{"formula": "ordered InP₀.₆As₀.₂Sb₀.₂", "sg": "No. 8", "case": "neutral indium interstitial (Inᵢ), 30-atom supercell, elemental reference states", "xc": "PET-OMat-S+D3(BJ) (machine-learned potential)", "formation energy E_f [eV]": 1.9}
{"formula": "Ru2Co3Si5", "sg": "P4/mmm", "case": "neutral Co-on-Si antisite (site 3 of 3), 40-atom cell, from the pure elements", "xc": "PBEsol", "formation energy E_f [eV]": 0.9}
{"formula": "mercuric telluride", "sg": "No. 216", "case": "(110) slab, thickness t = 7.1 Å", "xc": "PET-OMat-S+D3(BJ) (machine-learned potential)", "γ_surf [J m-2]": 0.3}
{"formula": "TiTaSi₄", "sg": "No. 5", "case": "gallium-on-silicon substitution (Ga_Si) (site 4 of 4), substitution level 1/20", "xc": "PBE", "a-axis lattice constant [Å]": 3.561, "b-axis lattice constant [Å]": 13.78, "unit-cell edge length c [Å]": 3.601, "average distance from the dopant site to its 8 nearest neighbors [Å]": 2.641, "relative change in volume per atom [%]": 0.317}
{"formula": "wolframite-type indium tantalate", "xc": "optB88-vdW", "remark": "doubtful: it includes the strain energy of another functional's geometry", "formation energy [eV/atom]": -2.6}
{"formula": "ordered Pb₂Hf₀.₅Ti₀.₅SnO₆", "sg": "No. 107", "xc": "MACE-MPA-0 (machine-learned potential)", "remark": "doubtful: the cell and its end members may not have kept one structure", "mixing energy relative to Pb₂TiSnO₆ and Pb₂HfSnO₆ in the P4mm structure [meV/atom]": 1.076}
{"formula": "ferroelectric orthorhombic zirconium dioxide", "case": "(010) slab, thickness t = 15.2 Å", "measured": "ZrO2 (phase not stated): electron affinity = 2.07 eV", "xc": "PBEsol", "electron affinity χ [eV]": 3.7}
{"formula": "Li2ZnGeO4", "sg": "C2/m", "case": "(010) surface, 4.4 Å film", "xc": "PBE+D3", "remark": "doubtful: it includes the strain energy of another functional's geometry", "γ_surf [J m-2]": 1.8}
{"formula": "NaLiTaNbO6", "sg": "R3", "xc": "GW (G₀W₀@PBEsol)", "theoretical energy band gap [eV]": 4.8}
{"formula": "dhcp aluminum", "case": "substitutional lead atom (Pb_Al) (site 2 of 2), substitution level 1/36", "xc": "PBE", "DOS within ~0.4 eV of EF [states/eV per atom]": 0.408}
{"formula": "PdAu₄", "sg": "No. 12", "case": "(001) slab, thickness t = 12.0 Å", "xc": "EAM (force field)", "γ_surf [J m-2]": 1.1}
{"formula": "Pb₃Si₂C₃", "case": "neutral lead vacancy (V_Pb) (next to 3 C) in a sheet, 32-atom supercell", "xc": "PBE", "separation of the outermost nuclei along the surface normal [Å]": 12.04, "mean outward relaxation of the nearest neighbours around the defect [Å]": -0.048, "largest displacement magnitude among host-lattice atoms [Å]": 0.384}
{"formula": "BaZrPI", "sg": "No. 160", "xc": "PBE", "remark": "doubtful", "DOS within ~0.2 eV of EF [states/eV per atom]": 0.362}
{"formula": "LaCuSi", "sg": "No. 194", "case": "arsenic-on-silicon substitution (As_Si), substitution level 1/8", "xc": "PBEsol", "a-axis lattice constant [Å]": 4.197, "unit-cell edge length c [Å]": 8.153, "average distance from the dopant site to its 3 nearest neighbors [Å]": 2.493, "relative change in volume per atom [%]": 0.025}
{"formula": "tetrataenite (NiFe)", "case": "at a (001) biaxial strain of +0.75%", "measured": "unstrained NiFe (alloy, Fm-3m): ordered moment = 2.6 μB (for Fe, neutron diffuse scattering)", "xc": "PBEsol", "DOS within ~0.4 eV of EF [states/eV per atom]": 0.795, "DOS spin polarization near EF [%]": -37.28, "largest local spin magnetic moment μ_spin [μB]": 2.596}
{"formula": "LaBiScAlO₆", "sg": "No. 82", "xc": "PBEsol", "harmonic mean of the directional hole effective masses [m_0]": 1.199}